Simulation summary

Task: estimate the B3LYP result for NaBa2Cu3S5 [C2/m].
Answer: volume 22.8 Å³ per atom
Measurements on it find a volume of 21.35 Å³/atom (293 K, diffraction).

Q: What does AM05 give for K2CuNbS4 [No. 70]?
A: The volume is 26.8 Å³ per atom.
As measured, it has a volume of 26.50 Å³/atom (diffraction).

Q: What does DFT (PBEsol) give for ZnSb2O6 [P42/mnm]?
A: The volume is 11.4 Å³ per atom.
In the lab, it shows a volume of 11.19 Å³/atom (diffraction).

Q: What does B3LYP give for layered LiVO2 [R-3m]?
A: The volume is 9.2 Å³ per atom.